Simulation summary

[GGA-PBEsol] monoclinic SnCdSi2O7 (C2, no. 5), (001) in-plane biaxial strain of -1.5%: hole effective mass (harmonic mean over directions) = 1.998 m_0
[WC] cubic PdSe (palladium(II) selenide) (Fm-3m, no. 225): atomic volume = 18 Å³ per atom [observed: PdSe (P42/mbc): volume = 19.50 Å³/atom (153 K, diffraction)]
[r²SCAN] tetragonal Cr2TaNbN2 (P4mm, no. 99) (remark: doubtful: the average over energy may be far from the value at the Fermi level itself, and can even change the other way): density of states N(E) averaged over approximately E_F ± 0.2 eV = 0.359 states/eV per atom
[PBE+U] monoclinic Nb4Fe2K2O13 (C2/m, no. 12): total magnetic moment per atom = 0.4 μ_B/atom
[rigid-ion Morse (force field)] Al2ZnO4 (R3m): atomic volume = 10 Å³ per atom [observed: Al2ZnO4 (Fd-3m): volume = 9.44 Å³/atom (diffraction)]
[GGA-PBE] tetragonal ordered CdSe0.5Te0.5 (P-4m2, no. 115) (remark: without LO-TO splitting): highest optical phonon frequency at Γ = 154 1/cm
[GGA-PBEsol] monoclinic ordered Hf0.25Ti0.75O2 (C2/m, no. 12), (100) in-plane biaxial strain of +1%: computed band gap E_g = 1.9 eV
[RPBE] monoclinic BaSrTi2O6 (BST50) (Pm, no. 6): atomic volume = 13 Å³ per atom
[optB88-vdW] MoPBr (P-6m2), at 1.5 GPa: computed band gap E_g = 0.0 eV
[PBE+D3(BJ)] hexagonal GaBNAs (P-6m2, no. 187) (remark: doubtful): second-order elastic constant C44 = 7.22 GPa, Hill-averaged Poisson ratio = 0.253
[GGA-PBEsol] K2NiF4-type MnSr2O4, ε_[110] = +2%, uniaxial: total magnetic moment per atom = 0.0 μ_B/atom
[GGA-PBE] wurtzite lithium chloride, ε_[0001] = -0.8%, uniaxial: static k value = 5 [observed: unstrained LiCl (NaCl type, Fm-3m): static permittivity = 11.05]